First-principles data

- Mg3Ti2O7 (Cmc21): DFT-HSE06 volume 10.0 Å³/atom
- MgIr2Sn2 (P-3m1): optB86b-vdW volume 19.0 Å³/atom
- Cd5OS4 (I-4m2, no. 119): DFT-r2SCAN volume 23.1 Å³/atom
- TlHfTe2 (R-3m, no. 166): DFT-r2SCAN volume 31.7 Å³/atom
- Fe8Co2Ga (C2/m, no. 12): DFT-r2SCAN volume 11.8 Å³/atom
- 6H hexagonal perovskite Ba3SrTa2O9: DFT-HSE06 volume 16.5 Å³/atom [observed: volume 16.35 Å³/atom (diffraction)]
- wolframite-type ScNbO4: r2SCANh volume 11.6 Å³/atom
- BaPdSi (P213, no. 198): DFT-r2SCAN volume 25.1 Å³/atom
- rutile VO2, spin-restricted: DFT-r2SCAN volume 9.6 Å³/atom [observed: VO2 (P42/mnm): volume 9.77 Å³/atom (diffraction)]
- NaAs (P212121, no. 19): DFT-HSE06 volume 24.3 Å³/atom
- Hf3NiO (Cmcm, no. 63): DFT-r2SCAN volume 15.4 Å³/atom
- Ca5Ge3O11 (P-1, no. 2): r2SCANh volume 13.6 Å³/atom [observed: volume 13.60 Å³/atom (diffraction)]
- CaZnOS (P63mc, no. 186): DFT-r2SCAN volume 17.2 Å³/atom
- Ti2BN (Cmcm, no. 63): r2SCAN+rVV10 volume 10.0 Å³/atom
- La2ON (R-3m, no. 166): DFT-r2SCAN volume 17.8 Å³/atom
- UMn (I213): DFT-r2SCAN volume 17.5 Å³/atom
- MgZn2As2 (P-3m1, no. 164): optB86b-vdW volume 19.1 Å³/atom
- InZr2Te4 (C2/m, no. 12): DFT-r2SCAN volume 34.0 Å³/atom
- CdAsP (I212121): DFT-HSE06 volume 23.9 Å³/atom
- beta-Na2S2: r2SCAN+rVV10 volume 21.5 Å³/atom [observed: Na2S2 (R-3m): volume 26.23 Å³/atom (diffraction)]
- antiperovskite Sc3InN: DFT-r2SCAN volume 17.7 Å³/atom [observed: volume 17.60 Å³/atom (diffraction)]
- YCo2B2 (I4/mmm, no. 139): DFT-r2SCAN volume 11.8 Å³/atom [observed: volume 11.84 Å³/atom (diffraction)]
- Bi2OF4 (C2/c, no. 15): DFT-r2SCAN volume 14.1 Å³/atom
- Ba2Te3 (I41md, no. 109): DFT-r2SCAN volume 39.4 Å³/atom